r2SCAN+rVV10 run on B33 ZrNi in Cmcm, no. 63 finished: heat of formation = -0.45 eV atom⁻¹ [observed: formation enthalpy = -97.1 kJ/mol (powder, calorimetry)]
HSE06 run on orthorhombic GdAlO3 finished: average volume per atom = 10.3 Å³ per atom [observed: volume = 10.38 Å³/atom (295 K, diffraction)]
r²SCAN run on trigonal Cr2Rh4C in P-3m1, no. 164 finished: magnetic moment per atom = 0.00 μB/atom
band alignment in G0W0 (on r2SCAN's bands) run on cubic Ca2Nb2O7(211) in Fd-3m, no. 227 (remark: a learned potential puts a cut that couldn't be used 0.31 J/m² lower; the crystal distorts in a learned potential) finished: E_vac − E_VBM at the G0W0 level = 6.47 eV, G0W0 electron affinity of the most stable surface = 2.86 eV
the study of adsorption in HSE06+D4 (starting from r2SCAN's structures) run on tetragonal Zr3Si(110) in P4_2/n, no. 86 finished: HSE06+D4 adsorption energy of hydrogen = -1.25 eV, HSE06+D4 adsorption energy of nitrogen = -3.15 eV, E_ads(H) − E_ads(N) (HSE06+D4) = 1.91 eV
HSE06+D3 run on YbAG (Yb3Al5O12) finished: calculated bandgap = 5.18 eV
r²SCAN run on hexagonal Eu2ZnSn3 in P6_3/mmc, no. 194 finished: theoretical density = 7.03 g/cc, ΔE vs. competing phases = 1 meV atom⁻¹, cohesive energy per atom = 3.22 eV atom⁻¹, Fermi-level density of states = 0.14 per eV per atom
the study of a defect (r2SCAN, against HSE06's band edges) run on orthorhombic inverse perovskite Ca3GeO in Pnma, no. 62, S on the O site finished: defect formation enthalpy at mid-gap EF under the growth conditions most favourable to the defect = 2.05 eV, defect formation energy E_f (most stable site, EF at mid-gap, growth conditions favoring the defect) = 2.05 eV
PBEsol run on orthorhombic Sc3Ge7 in Cmmm, no. 65 finished: magnetic moment per atom = 0.00 μB/atom
r²SCAN run on monoclinic Rb2Nb3F9 in C2/m, no. 12 finished: heat of formation = -3.03 eV atom⁻¹
r²SCAN run on rhombohedral Ti3WC4 in R-3m, no. 166 finished: modulus of elasticity in shear = 216 GPa, Young modulus = 521 GPa
HSE06, as a correction to r2SCAN+rVV10 run on monoclinic Mg2CdS3(010) in Cc, no. 9, atoms: as cut, against: GaAs finished: HSE06-calculated ionization energy (IE) = 5.99 eV, depth of the HSE06 conduction band minimum below the vacuum level = 2.35 eV
r2SCAN+rVV10 run on Zr5Sn3 in P63/mcm, (0001) surface finished: vacuum work function = 3.33 eV
r2SCAN+rVV10 run on CoNi7Si8 in P-1 finished: modulus of elasticity in shear = 95 GPa, Young modulus = 243 GPa
r2SCAN+rVV10 run on tetragonal Y2BiO2 in I4/mmm, no. 139 finished: magnetic moment per atom = 0.00 μB/atom
r²SCAN run on cubic CuZr4Se8 in F-43m, no. 216 finished: heat of formation = -1.43 eV atom⁻¹